4H-SnSe2 (P63mc), sheet, 5 layers by LDA → calculated band gap 0.2 eV; vs expt.: bulk SnSe2 (1T layered hexagonal (trigonal), P-3m1): band gap 1.0 eV (optical absorption)
reidite (zirconium(IV) silicate) (I4_1/a), (001) face, 5.2 Å film by LDA → VBM depth below vacuum 7.7 eV
In2Ga2S3Se (P3m1), neutral In vacancy (next to 1 Ga and 3 S), 32-atom cell by vdW-DF-cx (remark: doubtful) → cell spin magnetic moment 0.343 Bohr magnetons, maximum local spin moment 0.102 Bohr magnetons
S4VZr (Pc) by MACE-MPA-0 (machine-learned potential) → ΔEf -1.0 eV per atom